- In4CN3 (Pm-3m): DFT-PBEsol volumetric mass density 8.371 g/cm^3, ⟨dNN⟩ 2.335 Å, a 4.670 Å, mean distance between the indium site and the 6 closest atoms 2.335 Å
- AuPAsCl (R3m): DFT-PBEsol volumetric mass density 6.512 g/cm^3, ⟨dNN⟩ 2.552 Å, a 3.932 Å, lattice parameter c 19.33 Å, mean distance between the phosphorus site and the 7 closest atoms 2.725 Å
- Ru2PtPdSi4 (ruthenium platinum palladium silicide) (Pm, No. 6): DFT-PBE volumetric mass density 8.963 g/cm^3, ⟨dNN⟩ 2.427 Å, a 5.612 Å, lattice parameter b 3.159 Å, lattice parameter c 6.437 Å, lattice parameter β (conventional cell) 90.10 °
- KNbWO6 (potassium niobium tungsten oxide) (Imma, No. 74): DFT-PBEsol volumetric mass density 4.926 g/cm^3, ⟨dNN⟩ 2.023 Å, a 7.289 Å, lattice parameter b 7.331 Å, lattice parameter c 10.39 Å, mean distance between the potassium site and the 18 closest atoms 3.574 Å
- platinum monogermanide (PtGe) (F-43m, No. 216): DFT-PBE volumetric mass density 9.976 g/cm^3, ⟨dNN⟩ 2.437 Å, a 5.628 Å, mean distance between the platinum site and the 4 closest atoms 2.437 Å
- Mg3Zr3Tl2 (Amm2): DFT (LDA) volumetric mass density 7.457 g/cm^3, ⟨dNN⟩ 2.959 Å, a 4.900 Å, lattice parameter b 6.449 Å, lattice parameter c 10.65 Å, mean distance between the zirconium site and the 12 closest atoms 3.111 Å
- PdAgSn8 (C222): DFT-PBEsol volumetric mass density 7.981 g/cm^3, ⟨dNN⟩ 2.792 Å, a 6.473 Å, lattice parameter b 11.52 Å, lattice parameter c 6.496 Å, mean distance between the silver site and the 8 closest atoms 2.879 Å
- NbTaO4 (niobium tantalum oxide) (I-4m2, No. 119): DFT-PBE volumetric mass density 7.783 g/cm^3, ⟨dNN⟩ 2.019 Å, a 4.036 Å, lattice parameter c 8.849 Å, mean distance between the tantalum site and the 6 closest atoms 2.061 Å
- Sc3Y2N5 (scandium yttrium nitride) (I4/mmm, No. 139): DFT-PBEsol volumetric mass density 5.072 g/cm^3, ⟨dNN⟩ 2.238 Å, a 3.294 Å, lattice parameter c 23.10 Å, mean distance between the yttrium site and the 6 closest atoms 2.365 Å
- germanium(II) sulfide (GeS) (F-43m, No. 216): rVV10 volumetric mass density 3.046 g/cm^3, ⟨dNN⟩ 2.646 Å, a 6.111 Å, shortest Ge–X distance (X any atom) 2.646 Å [observed: GeS (amorphous): density = 3.31 g/cm³ (freshly precipitated powder)]
- bismuth tetrathiophosphate (BiPS4) (Cmcm, No. 63): DFT-r2SCAN volumetric mass density 3.878 g/cm^3, ⟨dNN⟩ 2.139 Å, a 8.690 Å, lattice parameter b 7.603 Å, lattice parameter c 9.546 Å, mean first-shell distance at the S site 2.047 Å [observed: BiPS4 (Ibca): density = 4.18 g/cm³ (single crystal, directly measured density)]
- B3Al3N4P2 (Cm, No. 8): DFT-PBEsol volumetric mass density 2.997 g/cm^3, ⟨dNN⟩ 1.682 Å, a 11.90 Å, lattice parameter b 3.129 Å, lattice parameter c 7.088 Å, lattice parameter β (conventional cell) 103.7 °
- KMnCO3F (P-6m2): DFT-r2SCAN (remark: not the ground state) volumetric mass density 3.153 g/cm^3, ⟨dNN⟩ 1.714 Å, a 4.999 Å, lattice parameter c 4.211 Å, mean distance between the manganese site and the 2 closest atoms 2.106 Å
- beryllium selenate (BeSeO4) (I-4, No. 82): DFT-r2SCAN volumetric mass density 3.270 g/cm^3, ⟨dNN⟩ 1.628 Å, a 4.660 Å, lattice parameter c 7.108 Å, mean distance between the selenium site and the 4 closest atoms 1.641 Å
- Rb2AgTaS4 (rubidium silver tantalum sulfide) (Fddd, No. 70): DFT-r2SCAN volumetric mass density 4.037 g/cm^3, ⟨dNN⟩ 2.618 Å, a 5.960 Å, lattice parameter b 13.70 Å, lattice parameter c 23.69 Å, mean distance between the rubidium site and the 8 closest atoms 3.600 Å [observed: a = 5.953, b = 13.56, c = 23.5 Å (diffraction, on the paper's own axes)]
- PtPdHf2GeSi (Pmm2, No. 25): DFT-PBE volumetric mass density 11.02 g/cm^3, ⟨dNN⟩ 2.636 Å, a 4.318 Å, lattice parameter b 4.330 Å, lattice parameter c 6.118 Å, mean distance between the hafnium site and the 4 closest atoms 2.649 Å
- GeIn2S2Te2 (Imm2, No. 44): DFT-PBE volumetric mass density 4.945 g/cm^3, ⟨dNN⟩ 2.644 Å, a 5.265 Å, lattice parameter b 5.750 Å, lattice parameter c 13.79 Å, mean first-shell distance at the In site 2.883 Å
- MoSTe (P-3m1, No. 164): PBE+D3(BJ) volumetric mass density 6.884 g/cm^3, ⟨dNN⟩ 2.515 Å, a 3.319 Å, lattice parameter c 12.93 Å, mean distance between the molybdenum site and the 6 closest atoms 2.563 Å
- MnCrPSb (P3m1, No. 156): DFT-PBEsol volumetric mass density 6.898 g/cm^3, ⟨dNN⟩ 2.426 Å, a 3.444 Å, lattice parameter c 6.085 Å, mean distance between the antimony site and the 6 closest atoms 2.669 Å
- CaBe3O4 (calcium beryllium oxide) (P-62c, No. 190): DFT-PBE volumetric mass density 2.725 g/cm^3, ⟨dNN⟩ 1.689 Å, a 4.581 Å, lattice parameter c 8.792 Å, mean distance between the calcium site and the 17 closest atoms 2.829 Å
- Fe3CoPdNi intermetallic (P4mm, No. 99): DFT (LDA) volumetric mass density 9.521 g/cm^3, ⟨dNN⟩ 2.422 Å, a 2.933 Å, lattice parameter c 7.936 Å, mean distance between the palladium site and the 14 closest atoms 2.700 Å
- Nb5P6 (niobium phosphide) (P63/mcm, No. 193): DFT-r2SCAN volumetric mass density 5.772 g/cm^3, ⟨dNN⟩ 2.506 Å, a 6.082 Å, lattice parameter c 11.68 Å, mean distance between the phosphorus site and the 5 closest atoms 2.520 Å
- Ca2CuNiO6 (P4/mmm): DFT-PBEsol volumetric mass density 4.762 g/cm^3, ⟨dNN⟩ 2.010 Å, a 3.720 Å, lattice parameter c 7.520 Å, mean distance between the copper site and the 6 closest atoms 1.876 Å
- Y3Sc2InN6 (yttrium scandium indium nitride) (P2/m, No. 10): DFT-r2SCAN volumetric mass density 5.752 g/cm^3, ⟨dNN⟩ 2.329 Å, a 5.811 Å, lattice parameter b 3.362 Å, lattice parameter c 8.209 Å, lattice parameter β (conventional cell) 90.14 °